Computed values

Compound, Symmetry, Theory, Result, measured
YLaSi₂, Pmc2₁, r2SCAN, intrinsic resistivity at 300 K 48.4 uOhm cm, -
indium (In), Cmcm, PBEsol, mean atomic volume 25.8 Å3/atom, In (I4/mmm): volume 25.49 Å³/atom (diffraction)